How well do first-principles methods describe NaTl-type LiZn (Fd-3m)?

Volume: experiment: 15.14 Å³/atom (diffraction) | calculated: optB86b-vdW 14.38 Å³/atom; PBE+D4 14.15 Å³/atom; RPBE 15.41 Å³/atom; PET-OMAD-S (machine-learned potential) 13.87 Å³/atom; PBE+D3(BJ) 13.55 Å³/atom; PBE 14.66 Å³/atom; r²SCAN 14.17 Å³/atom; PW91 14.63 Å³/atom; MACE-MPA-0 (machine-learned potential) 14.66 Å³/atom; PBEsol 13.9 Å³/atom; LDA 13 Å³/atom; PBEsol+D3(BJ) 13.1 Å³/atom; SevenNet-l3i5 (machine-learned potential) 14.68 Å³/atom; PET-MAD-S 1.6 (machine-learned potential) 14.25 Å³/atom
Lattice constant a: experiment: 6.221 Å | calculated: PBE 6.167 Å; r²SCAN 6.086 Å; PBEsol 6.059 Å